{"formula": "orthorhombic GaSY2", "sg": "No. 63", "xc": "HSE06", "net spin moment [μB per atom]": 0.00}
{"formula": "tetragonal Cd2Hg", "sg": "No. 139", "case": "(211) surface plane", "xc": "r²SCAN", "WF [eV]": 3.91}
{"formula": "Sc2TeS2", "sg": "Immm", "xc": "HSE06", "computed energy gap [eV]": 1.61}
{"formula": "zircon-type GeO4Th", "case": "temperature: 300, mass of: Th, mass: 73.0", "xc": "Boltzmann equation in r2SCAN, with Th's mass set to 73", "Tr(κph)/3 at T = 300 K from the phonon Boltzmann equation at the r2SCAN level, with one atomic species assigned a different mass [W/(m K)]": 15.43, "phonon thermal conductivity κph in the highest-κ direction at 300 K, from the Boltzmann equation with r2SCAN and a modified mass for one element [W/(m K)]": 18.75, "smallest principal component of the lattice thermal conductivity tensor at 300 K from the Boltzmann transport equation with r²SCAN and a modified mass for one element [W/(m K)]": 13.77, "ratio of κph along the most conductive direction to that along the least conductive at 300 K with one element assigned a different mass (Boltzmann transport, r²SCAN meta-GGA)": 1.36, "mean phonon thermal conductivity of the isotopically pure crystal at 300 K from the Boltzmann transport equation in r2SCAN, with the mass of one element altered [W/(m K)]": 15.59, "mean relative phonon linewidth at 300 K (BTE, r2SCAN, one element's mass changed) [%]": 1.10}
{"formula": "tetragonal Na2O4RbTa", "sg": "No. 121", "xc": "Boltzmann equation in r2SCAN", "Wigner coherence term as a fraction of the total lattice thermal conductivity at 300 K (r2SCAN, Boltzmann transport) [%]": 8.08, "r2SCAN anisotropy ratio (max/min) of the lattice thermal conductivity κL at 300 K": 1.47, "κ_lat along the lowest-conductivity axis (T = 300 K, r²SCAN) [W/(m K)]": 2.14, "average frequency-normalised phonon broadening at 300 K at the r2SCAN level [%]": 3.2, "average κL at 300 K (BTE, r2SCAN) [W/(m K)]": 2.81}
{"formula": "Li8RhO6", "sg": "R-3", "xc": "r²SCAN", "largest local moment [μB]": 0.55, "μ_0M_s [T]": 0.00}
{"formula": "orthorhombic Cd2In9Na3", "sg": "No. 71", "case": "(110) surface plane", "xc": "r2SCAN+rVV10", "surface energy σ [J/m^2]": 0.63}
{"formula": "cubic InTe", "sg": "No. 221", "xc": "r²SCAN", "mean atomic volume [Å^3/atom]": 28.7, "observed": "InTe (Fm-3m): volume = 29.22 Å³/atom (diffraction)"}